Calculations on Pb$_{2}$TiSnO$_{6}$ (Pmm2) ((100) in-plane biaxial strain of -1%) with PBEsol yield a lattice constant a of 4.027 angstrom, a length of lattice vector b of 7.856 angstrom, a lattice constant c of 4.104 angstrom, a density ρ of 8.658 g/cm³, an average nearest-neighbor distance of 2.045 angstrom and a shortest Ti–neighbor distance in the first coordination shell of 1.781 angstrom.
With GFN1-xTB (tight binding), we obtain for Ga$_{2}$AlAs$_{3}$ (Cm) a volume of 23.2 Å³ per atom.
Calculations on B$_{6}$N$_{5}$P (P-6m2) with MACE-MPA-0+D3(BJ) (machine-learned potential) (remark: without LO-TO splitting) yield a top zone-centre optical mode of 1707 1/cm.
With PBE, we obtain for a freestanding sheet of VSnS$_{4}$ (uniaxial ΔL/L$_{0}$ = -1% along the in-plane direction orthogonal to a shortest lattice vector) a net magnetization of 0.12 μB/atom.
Calculations on BaCoPdAs$_{2}$ (I-4m2) with PBEsol (remark: not the ground state; doubtful) yield a largest atomic spin magnetic moment of 1.100 Bohr magnetons.
With PBEsol, we obtain for Pb$_{2}$ZrRuO$_{6}$ (P4/mmm) a density ρ of 8.861 g/cm³, an average nearest-neighbor distance of 2.158 angstrom, a lattice constant a of 4.034 angstrom, a lattice constant c of 8.091 angstrom and a mean distance d$_{avg}$ of the 6 nearest atoms from the Ru site of 1.998 angstrom.
With MACE-MPA-0 (machine-learned potential), we obtain for Bi$_{2}$MnFeO$_{6}$ (R3) ((0001) in-plane biaxial strain of +1%) a volume of 13.1 Å³ per atom.
With PBE, we obtain for CoPt$_{3}$Ni$_{2}$Cu$_{6}$ (Pmm2) a net magnetization of 0.16 μB/atom.
Calculations on Mg$_{2}$GeSiN$_{4}$ (Pc) (-1.6% axial strain in the [100] direction) with PET-MAD-S 1.6+D3(BJ) (machine-learned potential) yield a volume of 11.0 Å³ per atom.
Calculations on RuNi$_{2}$Si$_{6}$ (P-3m1) ((0001) in-plane biaxial strain of +2.4%) with PET-OMat-S (machine-learned potential) yield a strain energy of 10.91 meV/atom and a mean in-plane stress σ$_{∥}$ (positive = tensile) of 5.365 GPa.
Calculations on cubic perovskite BaMoO$_{3}$ (Pm-3m) (pressure: 4 GPa) with PBE yield a volume of 13.2 Å³ per atom.
Calculations on monoclinic lanthanum orthotantalate (P2$_{1}$/c) with PBEsol yield a lattice constant a of 7.627 angstrom, a length of lattice vector b of 5.531 angstrom, a lattice constant c of 7.786 angstrom, a density ρ of 7.908 g/cm³, an average nearest-neighbor distance of 2.030 angstrom and a lattice angle β of the conventional cell of 101.0 degrees. In the lab, LaTaO4 (P21/c) shows a = 7.701, b = 5.561 Å (monoclinic P21/c, ceramic, powder XRD, on the paper's own axes).
Calculations on cubic monostrontium ruthenate (Pm-3m) with CHGNet 0.3.0 (machine-learned potential) yield a volume of 12.6 Å³ per atom. As measured, SrRuO3 (Pnma) has a volume of 12.08 Å³/atom (diffraction).
With LDA, we obtain for magnesium tin nitride (R3m) (remark: doubtful) a lowest zone-centre optic mode frequency (negative when imaginary) of 134.0 1/cm.
With r2SCAN, we obtain for BaSe (Fm-3m) (on the lattice of BaS) a calculated VBM–CBM gap of 2.21 eV. Measurements on unstrained BaSe (Fm-3m) find a band gap of 3.7 eV.
Calculations on Ba$_{2}$ZrTiO$_{6}$ (Pmm2) (-2.25% (001) biaxial strain, out-of-plane dimension fixed) with AM05 yield an effective mass of electrons of 0.66 m₀.
With PBE, we obtain for disilver selenide (I4/mmm) (at the lattice parameters of Ag$_{2}$Te) a calculated VBM–CBM gap of 0.00 eV. Experimentally, unstrained Ag2Se (P212121) has a band gap of 0.2 eV (polycrystal).
Calculations on tetragonal calcium titanium trioxide (I4/mcm) ((001) in-plane biaxial strain of +1.2%) with SevenNet-l3i5 (machine-learned potential) yield a strain energy of 2.934 meV/atom and a mean in-plane stress σ$_{∥}$ (positive = tensile) of 3.371 GPa.
Calculations on TiSiC$_{2}$ (P6$_{3}$mc) ((0001) in-plane biaxial strain of +3%) with PBE (remark: doubtful) yield a hole effective mass (harmonic mean over directions) of 0.850 m₀.
With PET-OMat-S (machine-learned potential), we obtain for GaSc$_{3}$O$_{6}$ (R3) a volume of 11.5 Å³ per atom.
With r2SCAN, we obtain for TaNb$_{2}$C$_{3}$ (Cm) a volume of 11.2 Å³ per atom.
With r2SCAN, we obtain for a freestanding sheet of BiGe$_{2}$SbS$_{5}$ (remark: doubtful) an electron affinity (EA) of 4.85 eV.
With PBE, we obtain for TiSi$_{3}$O$_{8}$ (Cmmm) (at the lattice parameters of GeSi$_{3}$O$_{8}$) a calculated lowest direct band-gap energy E$_{dir}$ of 1.870 eV.
With GFN1-xTB (tight binding), we obtain for C (R-3m) (-0.5% uniaxial strain along [1-100]) a volume of 8.7 Å³ per atom. In the lab, unstrained C (Fd-3m) shows a volume of 5.67 Å³/atom (303 K, diffraction).
With PBE, we obtain for a freestanding sheet of InGaSSe (biaxially strained in plane by -1%) an ionization potential of 5.89 eV.
Calculations on cubic gallium mononitride with PET-MAD-S 1.6 (machine-learned potential) (remark: without LO-TO splitting) yield a top zone-centre optical mode of 550 1/cm. As measured, it has a highest zone-centre phonon of 552 cm⁻¹.
Calculations on Ta$_{2}$NbVSi$_{4}$ (Pmmm) with PBE yield a density ρ of 8.435 g/cm³, an average nearest-neighbor distance of 2.554 angstrom, a lattice constant a of 3.489 angstrom, a length of lattice vector b of 4.614 angstrom, a lattice constant c of 7.559 angstrom and a mean distance d$_{avg}$ of the 12 nearest atoms from the Ta site of 2.816 angstrom.
With PET-MAD-S 1.6+D3(BJ) (machine-learned potential), we obtain for AlBN$_{2}$ (Imm2) (+0.8% axial strain in the [010] direction) a volume of 10.0 Å³ per atom.
With PBE, we obtain for ordered Hf$_{0.5}$Ti$_{0.5}$O$_{2}$ (P-4m2) (pressure: 5 GPa) a lattice constant a of 3.479 angstrom, a lattice constant c of 5.144 angstrom, a density ρ of 7.743 g/cm³, an average nearest-neighbor distance of 1.982 angstrom, a shortest Hf–neighbor distance in the first coordination shell of 2.006 angstrom and a longest center-to-vertex distance in the Hf coordination polyhedron of 2.006 angstrom. Experimentally, Hf0.5Ti0.5O2 (Pbcn) at ambient pressure has a density of 7.21 g/cm³.
Calculations on rock-salt stannous telluride (Fm-3m) ((110) in-plane biaxial strain of +1%) with PET-MAD-S 1.6 (machine-learned potential) yield a volume of 33.0 Å³ per atom. When unstrained SnTe (Fm-3m) is measured, the volume is 31.45 Å³/atom (diffraction).
Calculations on SrSc$_{2}$B$_{2}$O$_{7}$ (R32) with r2SCAN yield a density ρ of 2.591 g/cm³, an average nearest-neighbor distance of 1.605 angstrom, a lattice constant a of 5.136 angstrom, a lattice constant c of 26.19 angstrom and a mean distance d$_{avg}$ of the 4 nearest atoms from the Sc site of 1.986 angstrom.
Calculations on FeNiBP (Pm) (pressure: 6 GPa) with LDA yield a volume of 9.1 Å³ per atom.